Simulation summary

compound	space group	method	result	observed
Cd4SnGe2SiAs8	P2	r2SCAN+rVV10	ρ 5.49 g/cc; formation energy ΔEcp relative to the most competing phases 4 meV atom⁻¹; crystal binding energy relative to isolated atoms 3.04 eV atom⁻¹	-
hexagonal V₃MoN₄	P6₃/mmc, #194	r2SCAN	ρ 7.02 g/cc; formation energy ΔEcp relative to the most competing phases 51 meV atom⁻¹; crystal binding energy relative to isolated atoms 5.96 eV atom⁻¹; total density of states (TDOS) at EF 0.32 per eV per atom	-
orthorhombic BaNd₂CuO₅	Pnma, #62	r2SCAN+U	ρ 7.01 g/cc; formation energy ΔEcp relative to the most competing phases 13 meV atom⁻¹	-
trigonal Ba₂PtIn₂BiAs₂	P3m1, #156	r2SCAN+rVV10	ρ 7.10 g/cc; formation energy ΔEcp relative to the most competing phases 147 meV atom⁻¹; crystal binding energy relative to isolated atoms 3.84 eV atom⁻¹; total density of states (TDOS) at EF 0.13 per eV per atom	-
hexagonal SrO	P6₃/mmc, #194	r2SCAN+rVV10	ρ 5.06 g/cc; formation energy ΔEcp relative to the most competing phases 40 meV atom⁻¹; crystal binding energy relative to isolated atoms 5.40 eV atom⁻¹	SrO (Fm-3m): cohesive energy = 5.18 eV per atom (with the zero-point motion left in, extrapolated to 0 K, from enthalpies of formation and atomisation); SrO (cubic, Fm-3m): density = 5.1 g/cm³ (298 K)
orthorhombic PbCuCrS₃	Cmcm, #63	r2SCAN+rVV10	ρ 6.33 g/cc; formation energy ΔEcp relative to the most competing phases 65 meV atom⁻¹; crystal binding energy relative to isolated atoms 4.05 eV atom⁻¹	-
tetragonal NaMgAs	P4/nmm, #129	r2SCAN+rVV10	ρ 2.99 g/cc; formation energy ΔEcp relative to the most competing phases -96 meV atom⁻¹; crystal binding energy relative to isolated atoms 2.79 eV atom⁻¹	-
tetragonal Pd₅HgS	P4/mmm, #123	r2SCAN	ρ 11.44 g/cc; formation energy ΔEcp relative to the most competing phases 0 meV atom⁻¹; crystal binding energy relative to isolated atoms 3.66 eV atom⁻¹; total density of states (TDOS) at EF 0.33 per eV per atom	-